Simulation summary

1T-FeCl2 (P-3m1), started as octahedral (1T) / rev-vdW-DF2 / total magnetic moment per atom: 1.3 μB per atom [observed: FeCl2 (R-3m): saturation moment per atom 1.467 μB (single crystal, in a saturating field, 4.2 K, saturation magnetisation above the metamagnetic transition)]